Simulation summary

Q: What does HSE06 hybrid DFT give for Sc<sub>2</sub>Co<sub>3</sub>Fe [P6<sub>3</sub>/mmc] (remark: doubtful)?
A: The V/N is 15 A^3/atom.

Task: estimate the SOGGA result for BaCdPt [P4/nmm].
Answer: softest optical mode frequency at q = 0 (negative if unstable) 58.90 1/cm

Q: What does r2SCAN meta-GGA give for Ag<sub>2</sub>O [R-3m] ((0001)-plane biaxial strain: +3.6%)?
A: The V/N is 15 A^3/atom.
In experiments on unstrained Ag2O (Pn-3m), the volume is 17.50 Å³/atom (diffraction).

Q: What does MS-PBEl give for Mn<sub>4</sub>Fe<sub>4</sub>Pt [I4/mmm]?
A: The DOS near E<sub>F</sub> (about ±0.2 eV) is 0.905 states/eV per atom, the electron spin polarization in an energy window around E<sub>F</sub> is 24.51 % and the maximum local spin moment is 2.301 μB.